Simulation summary

[r²SCAN+D3(BJ)-ATM] Sr2ZnO2Cl2 in C2/m (remark: without LO-TO splitting): highest phonon wavenumber at q = 0 (without LO–TO splitting) = 724 cm⁻¹
[r2SCAN meta-GGA] Ta2Mn in P21/m (remark: without LO-TO splitting): highest phonon wavenumber at q = 0 (without LO–TO splitting) = 251 cm⁻¹
[PET-OMAD-S+D3(BJ) (machine-learned potential)] InGa7Se6S2 in P3m1, at 2 GPa (remark: without LO-TO splitting): highest phonon wavenumber at q = 0 (without LO–TO splitting) = 336 cm⁻¹
[DFT (PBEsol)] ordered Ga0.25Al0.75N in P-4m2 (remark: without LO-TO splitting): highest phonon wavenumber at q = 0 (without LO–TO splitting) = 811 cm⁻¹
[r2SCAN meta-GGA] Ba2YAg5S6 in C2/m, -0.5% biaxial strain in the (010) plane (remark: without LO-TO splitting): highest phonon wavenumber at q = 0 (without LO–TO splitting) = 328 cm⁻¹
[DFT (PBEsol)] ZnIn2SnO6 in R-3 (remark: without LO-TO splitting): highest phonon wavenumber at q = 0 (without LO–TO splitting) = 629 cm⁻¹
[DFT (PBEsol)] SbTeS in C2/m (remark: without LO-TO splitting): highest phonon wavenumber at q = 0 (without LO–TO splitting) = 307 cm⁻¹
[DFT (PBEsol)] SrCuGa in P4/nmm (remark: without LO-TO splitting): highest phonon wavenumber at q = 0 (without LO–TO splitting) = 190 cm⁻¹
[r2SCAN meta-GGA] CuGaCl4 in I-4, +2% biaxial strain in the (001) plane (remark: without LO-TO splitting): highest phonon wavenumber at q = 0 (without LO–TO splitting) = 359 cm⁻¹
[DFT (PBEsol)] WP2 in C2/m, +3% biaxial strain in the (100) plane, other dimensions held (remark: without LO-TO splitting): highest phonon wavenumber at q = 0 (without LO–TO splitting) = 453 cm⁻¹; vs experimental value: unstrained WP2 (C2/m): highest zone-centre phonon = 508 cm⁻¹ (single crystal, Raman scattering)
[rVV10] ZrSn2S4Se2 in P3m1, +1.5% uniaxial strain along [11-20] (remark: without LO-TO splitting): highest phonon wavenumber at q = 0 (without LO–TO splitting) = 317 cm⁻¹
[DFT-LDA] InSn in P4/mmm (remark: without LO-TO splitting): highest phonon wavenumber at q = 0 (without LO–TO splitting) = 94 cm⁻¹
[r2SCAN meta-GGA] BeAg2TiSe4 in I-4, at 3 GPa (remark: without LO-TO splitting): highest phonon wavenumber at q = 0 (without LO–TO splitting) = 474 cm⁻¹
[DFT-LDA] sphalerite-type CdSe, -1% biaxial strain in the (110) plane (remark: without LO-TO splitting): highest phonon wavenumber at q = 0 (without LO–TO splitting) = 180 cm⁻¹; vs experimental value: unstrained CdSe (zincblende, F-43m): zone-centre TO phonon = 169 cm⁻¹ (300 K)
[r2SCAN meta-GGA] Be2Zn3Se4Te in Imm2 (remark: without LO-TO splitting): highest phonon wavenumber at q = 0 (without LO–TO splitting) = 528 cm⁻¹
[PET-OMat-S (machine-learned potential)] MgZn2Se3 in I-4m2 (remark: without LO-TO splitting): highest phonon wavenumber at q = 0 (without LO–TO splitting) = 311 cm⁻¹
[r²SCAN+D4] CdIn2SiO6 in R3 (remark: without LO-TO splitting): highest phonon wavenumber at q = 0 (without LO–TO splitting) = 709 cm⁻¹
[DFT (PBEsol)] Ta4CuAu2 in Cmmm (remark: without LO-TO splitting): highest phonon wavenumber at q = 0 (without LO–TO splitting) = 286 cm⁻¹
[Stillinger-Weber (force field)] ordered ZnS0.5Se0.25Te0.25 in P-4m2 (remark: without LO-TO splitting): highest phonon wavenumber at q = 0 (without LO–TO splitting) = 432 cm⁻¹
[DFT-LDA] Ir4NiAu in P4/mmm (remark: without LO-TO splitting): highest phonon wavenumber at q = 0 (without LO–TO splitting) = 253 cm⁻¹
[DFT (PBEsol)] GaAlN2 in P-4m2, at 2.5 GPa (remark: without LO-TO splitting): highest phonon wavenumber at q = 0 (without LO–TO splitting) = 778 cm⁻¹
[r2SCAN meta-GGA] Cu3Ga2 in C2/m (remark: without LO-TO splitting): highest phonon wavenumber at q = 0 (without LO–TO splitting) = 211 cm⁻¹
[r2SCAN meta-GGA] wurtzite AlP, +0.8% biaxial strain in the (0001) plane (remark: without LO-TO splitting): highest phonon wavenumber at q = 0 (without LO–TO splitting) = 432 cm⁻¹
[PET-MAD-S 1.6 (machine-learned potential)] RbKScF5 in Pmmm (remark: without LO-TO splitting): highest phonon wavenumber at q = 0 (without LO–TO splitting) = 537 cm⁻¹